DFT results

compound, symmetry, measured, theory, remark, result
iron(II) oxide, Pm-3m, "FeO (Fm-3m): ordered moment = 4.03 μB (for Fe, for the composition Fe₀.₉₉O, at 8 K, by neutron diffraction, on a powder)", r2SCAN+U, -, largest atomic moment 3.38 μB; magnetisation 0.00 T; size of the spin polarisation at Fermi level 0.00 %; lead of parallel spins over the best other order -144 meV per magnetic atom
gold iridium oxide AuIrO4, R-3m, -, r2SCAN+rVV10, the magnetic order is undecided, largest atomic moment 0.28 μB; magnetisation 0.11 T; size of the spin polarisation at Fermi level 8 %; lead of parallel spins over the best other order 0.0 meV per magnetic atom
intermetallic TiFe2Zn, Fm-3m, -, r2SCAN meta-GGA, -, largest atomic moment 2.75 μB; magnetisation 0.84 T; size of the spin polarisation at Fermi level 30 %
Ni2TiSiO6, P-1, -, r2SCAN+U, -, largest atomic moment 1.72 μB; lead of parallel spins over the best other order -2 meV per magnetic atom
Mg3MnFe4Mo4O16, C2/m, -, r2SCAN+U, -, largest atomic moment 4.05 μB; magnetisation 0.00 T; lead of parallel spins over the best other order -249 meV per magnetic atom
gadolinium tantalum oxide Gd2TaO5, Pnma, -, r2SCAN meta-GGA, -, largest atomic moment 6.86 μB; magnetisation 0.00 T; lead of parallel spins over the best other order -6 meV per magnetic atom
iron zirconium fluoride FeZrF7, Cmme, -, r2SCAN+U+rVV10, -, largest atomic moment 4.08 μB; magnetisation 0.00 T; lead of parallel spins over the best other order -47 meV per magnetic atom
nickel hafnium sulfide NiHfS3, C2/m, -, r2SCAN+rVV10, -, largest atomic moment 1.10 μB; magnetisation 0.00 T; size of the spin polarisation at Fermi level 0.00 %; lead of parallel spins over the best other order -10 meV per magnetic atom